Crystal	Symmetry	System	lab value	Method	Remark	Result
lithium bromide	No. 194	-	LiBr (rock salt, Fm-3m): band gap 7.6 eV (mostly low-temperature values)	GW (G0W0 from PBE)	-	calculated smallest direct gap 7.234 eV
wurtzite indium(III) nitride	No. 186	-	band gap 0.69 eV	HSE06	-	calculated smallest direct gap 0.381 eV
WMoS4	No. 187	-	-	rVV10	-	volume 18.6 Å³ per atom
V2RuFe	No. 123	+1.6% biaxial strain parallel to (100)	-	PBEsol	-	calculated band gap 0.00 eV
HfSn3O8	Pm	on the lattice of HfTi3O8	-	PBE	-	calculated smallest direct gap 2.344 eV
Ba2RuTaO6	No. 225	-	-	HSE06	-	calculated band gap 0.00 eV
beta-zinc pyrovanadate	No. 12	-	-	PBEsol	-	mean electron effective mass 1.34 electron masses
GaSBr	-	two-dimensional crystal	-	LDA	-	calculated smallest direct gap 1.437 eV
gallium(II) telluride	-	two-dimensional crystal, fixed GaSe cell	-	PBEsol	-	mean electron effective mass 0.27 electron masses
RbSnF3	No. 221	-	-	PBEsol	-	calculated smallest direct gap 1.484 eV
SnSSe	No. 9	uniaxial [010] strain of +1.6%, laterally clamped	-	PBE	-	hole mass (harmonic mean over directions) 0.993 m_e
VHf2S6	-	two-dimensional crystal	-	PBE	-	density of states within about 0.2 eV of the Fermi level 0.486 states/eV per atom; spin polarisation near the Fermi level 98.52 %; largest spin moment on one atom 1.031 μB
Na3LiS4	No. 164	-	-	LDA	doubtful: it includes the strain energy of another functional's geometry	formation energy -0.93 eV per atom
Ba2InBi	No. 38	shear strain of +2.4% between the [100] and [001] directions	-	PBE	-	mean distance to the nearest neighbour 3.425 Å; shortest distance from Bi to its first shell of neighbours 3.167 Å; longest distance from Bi to its first shell of neighbours 3.184 Å
Al5PAs4	R3m	-	-	PET-OMat-S (machine-learned potential)	-	volume 23.0 Å³ per atom
LaZnPO	P4/nmm	+1% biaxial strain in the (100) plane, other dimensions held	-	PBE	-	mean electron effective mass 0.26 electron masses
wurtzite gallium(III) phosphide	-	-	GaP (wurtzite, P63mc): band gap 2.13 eV (nanostructure, 4 K)	HSE06	-	calculated smallest direct gap 2.112 eV
GdRh4C	No. 191	-	-	PBE+U	-	volume 15.2 Å³ per atom
zinc-blende AlP	F-43m	+3.6% uniaxial strain along [110]	unstrained AlP (F-43m): band gap 2.45 eV (300 K, indirect)	GW (G0W0 from PBE)	-	calculated band gap 2.10 eV
Pb4S2SeTe	No. 65	-	-	TPSS	doubtful: it includes the strain energy of another functional's geometry	formation energy -0.49 eV per atom
SnZnS2	R3m	+2.4% biaxial strain in the (0001) plane	-	rev-vdW-DF2	doubtful	mean in-plane stress, positive in tension 2.393 GPa
tetragonal PbTiO3	P4mm	-2% biaxial strain in the (110) plane	-	optB88-vdW	doubtful	mean electron effective mass 0.77 electron masses
W2S3Se	-	sheet, -1% uniaxial strain in its plane, at right angles to a shortest lattice vector	-	CHGNet 0.3.0+D3(BJ) (machine-learned potential)	-	energy relative to the unstrained cell 0.620 meV/atom; uniaxial stress, positive in tension -0.657 N/m
HfSnSi2O8	No. 47	-	-	MACE-MPA-0 (machine-learned potential)	-	lowest optical phonon at the zone centre (negative if imaginary) -247.9 cm⁻¹
MnSiS3	-	two-dimensional crystal	-	SevenNet-0 (machine-learned potential)	doubtful: it includes the strain energy of another functional's geometry	formation energy -0.38 eV per atom
Y3In2Al2GaN8	No. 8	+2.4% [100] uniaxial strain	-	LDA	-	mean electron effective mass 0.69 electron masses
Al4TeSe2S	No. 156	-	-	PBE+D3(BJ)	-	calculated smallest direct gap 1.239 eV
RuCoSi4	No. 166	at 20 GPa	-	SCAN	-	density of states within about 0.2 eV of the Fermi level 0.296 states/eV per atom
hafnium(IV) telluride	No. 164	-4.5% [1-100] uniaxial strain	-	optB88-vdW	-	lowest optical phonon at the zone centre (negative if imaginary) 77.36 cm⁻¹
WMoS2Se2	Cm	+1.2% uniaxial strain along [001]	-	PBE+D3(BJ)	-	longest distance from W to its first shell of neighbours 2.538 Å; mean transverse strain -0.270 %
Li3Cd	Fm-3m	-	-	LDA	-	elastic constant C44 23.29 GPa; Poisson's ratio (Hill average) 0.335
MgZnF4	No. 141	-	-	PBE	-	mean electron effective mass 0.47 electron masses